Simulation summary

Hf2Re3Fe [R-3m]
functional: DFT-r2SCAN
remark: doubtful: it includes the strain energy of another functional's geometry
enthalpy of formation: -0.40 eV per atom

monoclinic Ta$_{2}$As$_{2}$P [Cm, #8]
functional: DFT-HSE06
remark: doubtful: it includes the strain energy of another functional's geometry
enthalpy of formation: -0.55 eV per atom

hexagonal TaCr$_{2}$ [P6$_{3}$/mmc, #194]
functional: DFT-r2SCAN
enthalpy of formation: 0.07 eV per atom
experiment: TaCr2 (Fd-3m): formation enthalpy -26.99 kJ/mol, or -0.09323 eV/atom (298 K, heat capacity combined with earlier thermochemical measurements)

C2HgN2Se2 [C2/m]
functional: SevenNet-l3i5+D3(BJ) (machine-learned potential)
remark: doubtful: it relaxed to a cell whose proportions differ from the given one's by over 8%
enthalpy of formation: 0.36 eV per atom

hexagonal NbCrPt$_{6}$ [P$\bar{6}$m2, #187]
functional: DFT-HSE06
enthalpy of formation: -0.56 eV per atom

cubic W$_{6}$IrRh [Pm$\bar{3}$, #200]
functional: DFT-PBEsol
enthalpy of formation: 0.01 eV per atom

hexagonal Li$_{2}$NbVS$_{4}$ [P$\bar{6}$m2, #187]
functional: WC
remark: doubtful: it includes the strain energy of another functional's geometry
enthalpy of formation: -1.34 eV per atom

rhombohedral ZnInAsS [R3m, #160]
functional: DFT-HSE06
enthalpy of formation: -0.56 eV per atom

rhombohedral ZnTiBr$_{6}$ [R$\bar{3}$, #148]
functional: PET-MAD-S 1.6 (machine-learned potential)
enthalpy of formation: -1.25 eV per atom

tetragonal MnV$_{4}$Co$_{2}$Pd [I4/mmm, #139]
functional: DFT-r2SCAN
remark: doubtful
enthalpy of formation: -0.07 eV per atom

cubic TaPd$_{7}$ [Fm$\bar{3}$m, #225]
functional: DFT (LDA)
remark: doubtful: it includes the strain energy of another functional's geometry
enthalpy of formation: -0.26 eV per atom

rhombohedral Ti$_{3}$MoC$_{3}$N [R3m, #160]
functional: mBEEF
remark: doubtful: it includes the strain energy of another functional's geometry
enthalpy of formation: -0.94 eV per atom